First-principles data

TlBaMoF<sub>6</sub> [P-31c, #163] was studied in r2SCAN+U, where its enthalpy of formation equals -3.04 eV atom⁻¹.
NiPdO<sub>3</sub> [Imm2, #44] was studied in r2SCAN+U, where its ⟨V<sub>Bader</sub>⟩(Ni) equals 8.6 Å^3, its ⟨V<sub>Bader</sub>⟩(Pd) equals 11.2 Å^3 and its ⟨V<sub>Bader</sub>⟩(O) equals 11.7 Å^3.
Within r2SCAN+rVV10, NpHBr<sub>2</sub> [P6<sub>3</sub>/mmc, #194] is found to have a magnitude of the spin contribution to the neptunium magnetic moment in the presence of SOC of 3.17 μ_B.
CdZn3Se4 [P-43m] was studied in GW (G0W0 from r2SCAN), where its calculated direct gap E<sub>g</sub>^dir equals 2.37 eV, its quasiparticle weight at the valence band maximum equals 0.78, its Z factor at the conduction band edge equals 0.81, its calculated E<sub>g</sub> (with SOC) equals 2.25 eV and its calculated direct gap E<sub>g</sub>,dir with spin-orbit coupling included equals 2.25 eV. Experimentally, CdZn3Se4 (alloy, F-43m) has a band gap of 2.46 eV (film, 15 K, photoluminescence).
Cs2MgU2S6 [C2/m] was studied in r2SCAN+rVV10, where its magnetic moment equals 0.36 μ_B/atom.
K2LaPuS4 [P2/m] was studied in r2SCAN+rVV10, where its hole effective mass along the b axis equals 1.8 m0, its hole mass 2° off the a-axis equals 6.5 m0 and its hole effective mass m<sub>h</sub>* at 2° from the (001) normal equals 38 m0.
Within r2SCAN, Li4P2O7 [P21/c] is found to have a ⟨V<sub>Bader</sub>⟩(Li) of 3.1 Å^3, a ⟨V<sub>Bader</sub>⟩(P) of 2.8 Å^3 and a ⟨V<sub>Bader</sub>⟩(O) of 17.6 Å^3.
Within r2SCAN+rVV10, zinc indium telluride [P-42m, #111] is found to have an average Bader charge of Zn of 0.57 e, an average Bader charge of In of 0.81 e and an average Bader charge of Te of -0.55 e.
GeOSe [C2, #5] was studied in r2SCAN+rVV10, where its shear modulus G equals 13.0 GPa, its modulus of elasticity equals 32.2 GPa, its Poisson's ratio σ equals 0.24, its mass density equals 4.20 g/cc, its K equals 16.0 GPa and its universal elastic anisotropy index equals 8.6.
Within r2SCAN+rVV10, tin(II) phosphite [Cc, #9] is found to have a V<sub>zz</sub>(P) of -2.02 ×10²¹ V/m² and a phosphorus electric field gradient (EFG) asymmetry parameter of 0.06.
NiGa<sub>2</sub>VO<sub>6</sub> [C2/c, #15] was studied in HSE06, where its calculated band gap E<sub>g</sub> equals 3.14 eV.
CsMnZrSe<sub>3</sub> [Cmcm, #63] was studied in r2SCAN+rVV10, where its D(E<sub>F</sub>) equals 0.29 per eV per atom.